Calculated properties

Experiment gives CdS (P63mc) a static permittivity of 9.53 (compressional-mode transducer orientation). At the PBE level, hawleyite (cadmium sulfide) (remark: doubtful) shows a static ε$_r$ of 10. At the PBEsol level, zinc metasilicate in Imm2 (Imm2 before geometry optimization) shows a static ε$_r$ of 13. Measurements on unstrained AlP (F-43m) find a static permittivity of 9.8 (300 K). According to LDA, aluminum phosphide in P6$_3$mc (lattice fixed to that of AlAs) has a static ε$_r$ of 11. Experiment gives unstrained AlF3 (R-3c) a static permittivity of 6. At the PBEsol level, AlF3 in Pm-3m (+3% uniaxial strain along [001]) shows a static ε$_r$ of 5. According to PBE, GaAl$_2$PAs$_2$ in I-4m2 (ε$_{biax}$ = +3% in the (001) plane, all other strains zero) (remark: doubtful) has a static ε$_r$ of 14. At the PBE level, GaAlP2 in P-4m2 (on the lattice of GaAlAs2) (remark: doubtful) shows a static ε$_r$ of 14. According to r2SCAN, actinium iodide in P6$_3$/m has a static ε$_r$ of 9. In the lab, CdTe (zincblende, F-43m) shows a static permittivity of 10.2 (300 K). At the PBE level, wurtzite cadmium telluride (remark: doubtful) shows a static ε$_r$ of 12. In experiments on Hf0.5Zr0.5O2 (orthorhombic Pca2_1 (ferroelectric), Pca21), the static permittivity is 32 (film, 10 nm, 300 K, capacitance-electric field measurement). According to PBEsol, ordered Hf$_{0.5}$Zr$_{0.5}$O$_2$ in P-4m2 (biaxially strained by +0.8% in the (001) plane) has a static ε$_r$ of 79. At the PBEsol level, Zn5S3Se2 in R3m (at 2 GPa) shows a static ε$_r$ of 9. At the PBEsol level, KZnLaH6 in P3m1 shows a static ε$_r$ of 25. Experimentally, BiVO4 (C2/c) has a static permittivity of 68 (ceramic, microwave frequency). At the PBE level, zircon-type bismuth vanadate shows a static ε$_r$ of 49. At the r2SCAN level, GaAl3N4 in Pm (-2% biaxial strain in the (010) plane) shows a static ε$_r$ of 8. As measured, unstrained CaO (Fm-3m) has a static permittivity of 11.8 (283 K, dielectric measurement at 2 MHz). According to PBE, rocksalt calcium oxide in Fm-3m (biaxially strained by +2% in the (001) plane) has a static ε$_r$ of 19. According to PBE, defect chalcopyrite mercury thiogallate in I-4 has a static ε$_r$ of 12. At the LDA level, Na3OCl in Pm-3m (+2% biaxial strain in the (001) plane, other dimensions held) shows a static ε$_r$ of 20. According to PBE, YAlN2 in P3m1 has a static ε$_r$ of 12. According to PBE, Sc$_2$InN$_3$ in Immm has a static ε$_r$ of 49. At the PBEsol level, rhombohedral cadmium metastannate (remark: doubtful) shows a static ε$_r$ of 12. At the LDA level, MgZnO2 in R3m shows a static ε$_r$ of 7. When unstrained La2O3 (P-3m1) is measured, the static permittivity is 30 (approximate). According to revPBE, A-lanthanum oxide (biaxially strained by -1.5% in the (0001) plane) has a static ε$_r$ of 32. Experiment gives unstrained HfS2 (CdI2 type, P-3m1) a static permittivity of 23.1 (in the basal plane, 298 K, infrared reflectance). At the PBE+D3(BJ) level, CdI2-type hafnium disulfide (biaxially strained by +0.8% in the (0001) plane) shows a static ε$_r$ of 30. At the PBEsol level, CsSbP$_2$O$_8$ in P-3 (+1.6% [0001] uniaxial strain, lateral dimensions fixed) shows a static ε$_r$ of 7. When HfO2 (orthorhombic ferroelectric, Pca21) is measured, the static permittivity is 30 (approximate value, polycrystalline film). According to PBEsol, hafnium oxide in Pca2$_1$ (+1.6% [010] uniaxial strain, lateral dimensions fixed) has a static ε$_r$ of 23.